HfTi2V2N5 in I4/mmm | DFT-r2SCAN | average volume per atom 9.7 Å³ per atom
EuLi2GeS4 in No. 121 | PET-OMat-S (machine-learned potential) | average volume per atom 20.8 Å³ per atom
YFrS2 in No. 166 | DFT-r2SCAN | average volume per atom 30.0 Å³ per atom
WGe2 in No. 63 | DFT-PBEsol | average volume per atom 15.2 Å³ per atom
CrNaCs2F6 in No. 225 | DFT-r2SCAN | average volume per atom 16.4 Å³ per atom; vs measured: CrNaCs2F6 (R-3m): volume 16.88 Å³/atom (diffraction)
WO3 in Cc | CHGNet 0.3.0 (machine-learned potential) (remark: doubtful) | average volume per atom 14.5 Å³ per atom; vs measured: WO3 (P21/c): volume 13.24 Å³/atom (diffraction)
WMoCa6O12 in No. 148 | PET-MAD-S 1.6 (machine-learned potential) | average volume per atom 13.8 Å³ per atom
Ga2Co2Ir2FeHf in No. 115 | MACE-MPA-0 (machine-learned potential) | average volume per atom 14.0 Å³ per atom
InGaBSb3 in Imm2 | DFT-PBEsol | average volume per atom 26.4 Å³ per atom
TaNb3Ru12 in Im-3m | DFT-PBEsol | average volume per atom 14.3 Å³ per atom
HfCdO3 in No. 148 | DFT-HSE06 | average volume per atom 13.1 Å³ per atom
In2Sc6O in No. 225 | r2SCAN+D3(BJ) | average volume per atom 19.7 Å³ per atom
Al9Ni4Pt2 in R3 | EAM (force field) | average volume per atom 15.7 Å³ per atom
Hf7NbIn4 in Cm | HSEsol | average volume per atom 20.9 Å³ per atom
LaScRu2O6 in R3 | MACE-MPA-0 (machine-learned potential) | average volume per atom 12.6 Å³ per atom
Rb4OBr2 in No. 139 | optPBE-vdW | average volume per atom 37.2 Å³ per atom; vs measured: volume 36.52 Å³/atom (diffraction)
Ir3Ca5S9O3 in No. 189 | DFT-PBEsol | average volume per atom 19.5 Å³ per atom
Hf5TiRh4 in P4/mmm | DFT-r2SCAN | average volume per atom 17.6 Å³ per atom
Li2MgZrSeS3 in Pm | PET-MAD-S 1.6 (machine-learned potential) | average volume per atom 18.6 Å³ per atom
Al4PtCo3 in No. 146 | r2SCAN+rVV10 | average volume per atom 12.6 Å³ per atom
SnZr3O8 in No. 215 | DFT-r2SCAN | average volume per atom 11.3 Å³ per atom
Na2Li2SrP2 in R-3m | DFT-r2SCAN | average volume per atom 20.9 Å³ per atom
1T-PtSe2 in P-3m1 | r2SCAN+D3(BJ) | average volume per atom 20.9 Å³ per atom; vs measured: volume 20.18 Å³/atom (diffraction)
LiInS2 in Pna21 | DFT-r2SCAN | average volume per atom 22.9 Å³ per atom; vs measured: volume 22.43 Å³/atom (diffraction)